First-principles data

Task: estimate the HSE06+D3 result for C₈H₂I₄O₄ (#12) (at 4.5 GPa).
Answer: calculated minimum direct band gap 2.656 eV and hole effective mass (harmonic mean over directions) 0.653 m_0

Task: estimate the rev-vdW-DF2 result for Mn1 S2 (#164).
Answer: cell volume per atom 17 Å³/atom
When Mn1 S2 (Pa-3) is measured, the volume is 18.76 Å³/atom (diffraction).

Q: What does HSE06 hybrid DFT give for Cs2AgBiCl6 double perovskite (Fm-3m) (-2.25% biaxial strain in the (001) plane)?
A: The cell volume per atom is 32 Å³/atom.
In experiments on unstrained Cs2AgBiCl6 (Fm-3m), the volume is 31.43 Å³/atom (293 K, diffraction).

Q: What does r2SCAN meta-GGA give for ordered SnS₀.₂Se₀.₆Te₀.₂ (#107) (-2% uniaxial strain along [001]) (remark: doubtful: the gap is so narrow that the bands may be crossed or inverted)?
A: The calculated minimum direct band gap is 0.179 eV.

Task: estimate the HSE12s result for L12 TiNi₃ (#221) (remark: doubtful: it includes the strain energy of another functional's geometry).
Answer: energy relative to the P63/mmc phase 20.80 meV per atom

Task: estimate the r2SCAN meta-GGA result for Ni1 Re1 S4 (#65) (remark: doubtful).
Answer: ΔEf -0.2 eV/atom

Q: What does DFT (PBEsol) give for Co1 Ta2 (#140) (+1% biaxial strain in the (110) plane) (remark: doubtful: the average over energy may be far from the value at the Fermi level itself, and can even change the other way)?
A: The density of states N(E) averaged over approximately EF ± 0.2 eV is 0.839 states/eV per atom.

Task: estimate the SOGGA11 result for ordered In₀.₂Al₀.₈P₀.₈As₀.₂ (#44).
Answer: lowest ω_opt(Γ) (< 0 if imaginary) 42.17 cm⁻¹

Task: estimate the r2SCAN meta-GGA result for VPdGa (P63/mmc) (remark: not the ground state; doubtful).
Answer: cell volume per atom 14 Å³/atom

Q: What does r2SCAN meta-GGA give for Ba2 Lu2 O5 (#123) (at 20 GPa)?
A: The G_VRH is 53.46 GPa, the modulus of elasticity (Hill average) is 145.6 GPa, the single-crystal elastic constant C11 is 306.4 GPa, the single-crystal elastic constant C12 is 220.2 GPa and the single-crystal elastic constant C13 is 118.5 GPa.

Task: estimate the PET-MAD-S 1.6+D3(BJ) (machine-learned potential) result for Ra1 S1 Sr1 Te1 (#160) (remark: without LO-TO splitting).
Answer: highest optical phonon frequency at Γ 194 cm⁻¹

Q: What does PBEsol+SOC give for Fe1 Sn1 Y1 (#129) (on the lattice of YFeGe)?
A: The magnetization M is 0.2 μ_B/atom.

Task: estimate the HSE12s result for MgCdZnHgTe4 (Pmm2).
Answer: calculated bandgap 1.5 eV

Task: estimate the rev-vdW-DF2 result for ordered In₀.₅Al₀.₅Cl₃ (#5).
Answer: G_VRH 10.35 GPa, modulus of elasticity (Hill average) 26.38 GPa and Poisson's ratio from the Hill-averaged bulk and shear moduli 0.274

Q: What does DFT-LDA give for C₂₆H₁₆S₂ (#14)?
A: The calculated minimum direct band gap is 2.315 eV.

Q: What does PET-OMat-S (machine-learned potential) give for Al3 Ni2 Ru3 Ti2 (#99)?
A: The single-crystal elastic constant C44 is 87.53 GPa, the Poisson's ratio from the Hill-averaged bulk and shear moduli is 0.272, the polycrystalline longitudinal elastic wave velocity vl is 6.483 km/s, the aggregate shear-wave velocity VS is 3.626 km/s and the θD from elastic constants is 504.7 K.